Simulation summary

DFT-HSE06 run on SnGeS2Se2, isolated sheet finished: calculated smallest direct gap = 1.131 eV
DFT-PBEsol run on rhombohedral GaAlPSb (space group No. 160) (remark: doubtful: the gap is so narrow that the bands may be inverted) finished: hole effective mass (harmonic mean over directions) = 0.125 mₑ
DFT-PBEsol run on orthorhombic KLaRu2O6 (space group No. 38), +1.5% (001) biaxial strain finished: lattice parameter a = 7.465 Å, unit-cell parameter b = 3.265 Å, cell length c = 9.989 Å, D_calc = 6.496 g cm⁻³, ⟨dNN⟩ = 2.087 Å, d_min(O–first shell) = 1.864 Å
rVV10 run on ScGe2GaTe5 (space group P3m1), -1% biaxial strain in the (0001) plane finished: volume per atom = 29.3 Å³ per atom
vdW-DF-C09 run on CdCl2-type cobalt(II) chloride (space group No. 166), uniaxial [11-20] strain of -1.6% finished: volume per atom = 18.3 Å³ per atom [experiment: unstrained CoCl2 (R-3m): volume = 21.09 Å³/atom (diffraction)]
DFT-PBE run on orthorhombic InLi3O2 (space group No. 67) finished: calculated E_gap = 0.00 eV
DFT-r2SCAN run on monoclinic RuRh (space group No. 5), -1% (010) biaxial strain finished: maximum distance from Ru to its first-shell neighbors = 2.721 Å, strain along the (010) plane normal = 0.708 %
r2SCAN+rVV10 run on trigonal Hf2ZrSe6 (space group No. 164), +0.8% (0001) biaxial strain finished: calculated smallest direct gap = 1.225 eV
MACE-MPA-0 (machine-learned potential) run on monoclinic La4CuAlO8 (space group No. 12) finished: frequency of the lowest Γ-point optical mode (negative values denote imaginary frequencies) = -89.03 cm-1
DFT-r2SCAN run on InScPI (space group P4mm), at 3 GPa finished: density of states N(E) averaged over approximately EF ± 0.2 eV = 0.255 states/eV per atom, average vF = 4.149 10⁵ m/s
DFT-PBEsol run on Mn2CoNiP2 (space group P21/m), +4.5% shear strain between [001] and [010] finished: ⟨dNN⟩ = 2.217 Å, d_min(Ni–first shell) = 2.172 Å, maximum distance from Ni to its first-shell neighbors = 2.735 Å
PET-OMat-S (machine-learned potential) run on Zr4Mo5Fe3 (space group C2/m) (remark: without LO-TO splitting) finished: top zone-centre optical mode = 303 cm-1
revPBE run on B2 cesium hydride, applied [110]–[001] shear of +0.75% (remark: doubtful) finished: electron band mass = 0.40 mₑ
DFT (LDA) run on tetragonal CuSnO2 (space group No. 99), -1.5% (001) biaxial strain (remark: doubtful) finished: density of states N(E) averaged over approximately EF ± 0.2 eV = 0.318 states/eV per atom, average vF = 4.151 10⁵ m/s
SCAN run on cubic iron platinum (space group No. 221) (remark: not the ground state) finished: total magnetic moment per atom = 1.83 Bohr magnetons per atom [experiment: FePt (P4/mmm): net moment = 1.7 μB/atom]
CHGNet 0.3.0 (machine-learned potential) run on hexagonal CaGa2P2 (space group No. 194) finished: volume per atom = 21.2 Å³ per atom